Ca3Mg3N4 [P2/m]; r2SCAN; formation enthalpy: -0.82 eV/atom
rhombohedral W$_2$TaZrN$_4$ [R$\bar{3}$m]; rVV10 (remark: doubtful: it includes the strain energy of another functional's geometry); formation enthalpy: -0.52 eV/atom
HFeO2 [Pmn21]; TPSS (remark: doubtful: it includes the strain energy of another functional's geometry); formation enthalpy: -1.07 eV/atom [measured: HFeO2 (Pnma): formation enthalpy -560 kJ/mol, or -1.45 eV/atom (powder, 298.15 K, transposed temperature drop calorimetry)]
trigonal CuGaS$_2$ (copper gallium sulfide) [P3m1]; PET-OMAD-S (machine-learned potential); formation enthalpy: -0.52 eV/atom